RuNiAg2 (R3m) / PBE / volume: 15 Å³/atom
N₂PbZr (P3m1), 1.5 GPa / LDA / volume: 18 Å³/atom
vacancy-ordered double perovskite cesium hexachlorostannate, [001] axis strained uniaxially by +0.8% / r2SCAN+D3(BJ) / mean electron mass: 0.57 m_e
GeHfO₃ (Amm2), 3 GPa / r2SCAN+rVV10 / calculated band gap: 2.8 eV
CoMnNi₃Pd₃ (Pmm2) / SevenNet-l3i5 (machine-learned potential) / shear modulus (Hill average): 69.07 GPa / Young's modulus (Hill average): 180.9 GPa / Poisson's ratio (Hill average): 0.309 / longitudinal speed of sound in a polycrystal: 5.060 km/s / transverse speed of sound in a polycrystal: 2.659 km/s / elastic Debye temperature: 377.0 K
trigonal selenium / PBE (remark: without LO-TO splitting) / top optical phonon: 226 cm-1; vs expt.: highest zone-centre phonon 233 cm⁻¹ (trigonal, vibrational spectroscopy)
AuNiSn₂ (P6̄m2) / SCAN / volume: 19 Å³/atom
MgO₃Zn₂ (Imm2) / PBE / lattice constant a: 3.278 Å / lattice constant b: 9.799 Å / lattice constant c: 4.599 Å / density: 4.566 g/cm³ / mean distance to the nearest neighbour: 1.991 Å / shortest distance from Mg to its first shell of neighbours: 1.980 Å
NbO₈Si₂Y (I4̄), (100) plane strained biaxially by +0.75% / SevenNet-0+D3(BJ) (machine-learned potential) / energy relative to the unstrained cell: 1.018 meV/atom / mean in-plane stress, positive in tension: 2.123 GPa
S₃Se₅W₄ (P3m1), (0001) plane strained biaxially by +3% / PBE+D3(BJ) / energy relative to the unstrained cell: 25.18 meV/atom / mean in-plane stress, positive in tension: 6.965 GPa
NaCuHg (P-6m2) / SevenNet-0 (machine-learned potential) / volume: 21 Å³/atom
AlBN₃Sc (P3̄m1) / rVV10 / energy of formation: -0.3 eV/atom
InN₅Sc₄ (C2/m) / PBE / lattice constant a: 10.65 Å / lattice constant b: 3.226 Å / lattice constant c: 7.874 Å / density: 5.135 g/cm³ / mean distance to the nearest neighbour: 2.229 Å / β of the conventional cell: 119.3 °
indium monotelluride (P6̄m2), (0001) plane strained biaxially by +1.5% / PET-OMat-S+D3(BJ) (machine-learned potential) / lowest optical phonon at the zone centre (negative if imaginary): 19.08 cm⁻¹
O₆SnSrTi₂ (Fm3̄m) / MACE-MPA-0 (machine-learned potential) / shear modulus (Hill average): 96.64 GPa / Young's modulus (Hill average): 246.5 GPa / elastic constant C11: 311.1 GPa / elastic constant C12: 119.0 GPa / elastic constant C44: 97.06 GPa / Poisson's ratio (Hill average): 0.276
Cd2Sc2InGaO8 (C2/m), -1% biaxial strain in the (010) plane / HSEsol / calculated smallest direct gap: 3.292 eV
AlHf₄N₃ (P6₃/mmc), (0001) plane strained biaxially by +0.5% / PBEsol / density of states within about 0.4 eV of the Fermi level: 0.234 states/eV per atom
BaNbSb₂ (I4/mmm) / RPBE (remark: doubtful) / density of states within about 0.2 eV of the Fermi level: 0.565 states/eV per atom
SSeV, 2D sheet, using the MoSSe cell parameters / r2SCAN / net moment: 0.3 μB/atom
Ni2GeSi (Pmc21), -2.4% biaxial strain in the (001) plane / MACE-MPA-0 (machine-learned potential) / energy relative to the unstrained cell: 8.726 meV/atom / mean in-plane stress, positive in tension: -4.622 GPa
CoIrNi₂Si₄ (Pm) / PBEsol / mean distance from the Ir site to its 10 nearest neighbours: 2.543 Å
C₃Pb₅ (Pmm2) / PBE / volume: 24 Å³/atom
ZrMoN2 (P-6m2), +1% uniaxial strain along [1-100] / SCAN / density of states within about 0.2 eV of the Fermi level: 0.458 states/eV per atom / mean Fermi velocity: 2.674 10⁵ m/s
In₂SSe, 2D sheet / revPBE+D3(BJ) / energy of formation: -0.5 eV/atom